Q: What does GGA-PBEsol give for Ru2CuAl3 [P4/mmm]?
A: The density of states within about 0.2 eV of the Fermi level is 0.371 states/eV per atom, the shear modulus (Hill average) is 102.9 GPa, the Young's modulus (Hill average) is 259.6 GPa, the elastic constant C11 is 294.8 GPa, the elastic constant C12 is 133.7 GPa and the elastic constant C13 is 114.7 GPa.

Q: What does LDA (VWN) give for LiPtH [P4/mmm]?
A: The density of states within about 0.2 eV of the Fermi level is 0.145 states/eV per atom.

Q: What does HSE12s give for MoW2Co [Ama2]?
A: The calculated band gap is 0.00 eV.

Task: estimate the TM result for BaPdCuGa [R3m] (-3% biaxial strain in the (0001) plane) (remark: doubtful).
Answer: energy relative to the unstrained cell 22.03 meV/atom

Q: What does HSE give for RbLiCd3O4 [Cm] (+1% uniaxial strain along [010])?
A: The volume is 15.6 Å³/atom.

Q: What does B1WC give for Al2B3N5 [Imm2] (+1% biaxial strain in the (001) plane)?
A: The calculated band gap is 4.40 eV.

Task: estimate the HSE result for Ag2GeS2Se [Cmc21].
Answer: calculated band gap 1.51 eV

Q: What does r2SCAN+D3(BJ) give for SrAgAs [P-6m2]?
A: The volume is 24.8 Å³/atom.
Experiment gives SrAgAs (P63/mmc) a volume of 24.55 Å³/atom (diffraction).

Task: estimate the r2SCAN+SOC result for MgTl2SeSTe2 [P1].
Answer: volume 32.5 Å³/atom

Q: What does r²SCAN give for Pt3Mg [Pm-3m]?
A: The Drude plasma energy (mean over directions) is 6.666 eV and the resistivity times mean free path, ρλ (mean over directions) is 6.535 10⁻¹⁶ Ω m².

Task: estimate the SCAN+rVV10 result for NbMoS3Se [P3m1] (+1.5% uniaxial strain along [11-20], other dimensions held).
Answer: density of states within about 0.2 eV of the Fermi level 0.484 states/eV per atom, energy relative to the unstrained cell 2.255 meV/atom and uniaxial stress, positive in tension 2.548 GPa

Q: What does GGA-PBEsol give for Na2InYIBr5 [P1]?
A: The bulk modulus is 16 GPa.

Task: estimate the r²SCAN result for β-TeO3 (+2.4% biaxial strain in the (0001) plane).
Answer: volume 11.9 Å³/atom
When unstrained TeO3 (R-3c) is measured, the volume is 11.27 Å³/atom (diffraction).

Task: estimate the r²SCAN result for Ga2Al4N5As [Cm].
Answer: mean distance from Ga to its 4 nearest neighbours 2.053 Å

Q: What does GGA-PBEsol give for IrGe2 [Pnnm]?
A: The density of states within about 0.4 eV of the Fermi level is 0.411 states/eV per atom, the shear modulus (Hill average) is 73.15 GPa, the Young's modulus (Hill average) is 189.4 GPa, the Poisson's ratio (Hill average) is 0.295, the longitudinal speed of sound in a polycrystal is 4.773 km/s and the transverse speed of sound in a polycrystal is 2.575 km/s.

Task: estimate the GGA-PBEsol result for Ba2GeSe4 [Ama2].
Answer: static permittivity 12.1

Q: What does GGA-PBEsol give for ST12 Si?
A: The mean electronic relative permittivity is 24.66 and the long-wavelength refractive index (mean over directions) is 4.966.
Experimentally, Si (Fd-3m) has an electronic permittivity of 11.7 (from n squared) and a refractive index of 3.42 (mid-infrared).

Q: What does PET-OMat-S (machine-learned potential) give for MgYAg2Si2 [P-3m1]?
A: The shear modulus (Hill average) is 30.94 GPa, the Young's modulus (Hill average) is 82.14 GPa, the elastic constant C11 is 162.2 GPa, the elastic constant C12 is 71.44 GPa, the elastic constant C13 is 45.76 GPa and the elastic constant C33 is 96.73 GPa.

Q: What does r²SCAN give for Sr2InO3Cl [P4/nmm]?
A: The lowest optical phonon at the zone centre (negative if imaginary) is -55.24 cm⁻¹, the mean electronic relative permittivity is 3.563, the long-wavelength refractive index (mean over directions) is 1.888 and the birefringence (extraordinary less ordinary index) is -0.007.

Q: What does HSE give for Pb2HfZrO6 [P1] (at 1.5 GPa)?
A: The calculated band gap is 4.15 eV.

Task: estimate the r²SCAN result for CsKSe [R-3m] (remark: without LO-TO splitting).
Answer: top optical phonon 130 cm-1

Task: estimate the rVV10 result for Ti3SSe5 [P3m1] (at 2 GPa).
Answer: lowest optical phonon at the zone centre (negative if imaginary) 31.21 cm⁻¹

Q: What does r²SCAN give for fluorite CaF2 (-0.75% uniaxial strain along [110])?
A: The volume is 13.4 Å³/atom.
In the lab, unstrained CaF2 (Fm-3m) shows a volume of 13.59 Å³/atom (diffraction).

Q: What does r²SCAN give for Nb2Ni4Al3Ge3 [I4/mmm] (at 20 GPa) (remark: without LO-TO splitting)?
A: The top optical phonon is 392 cm-1.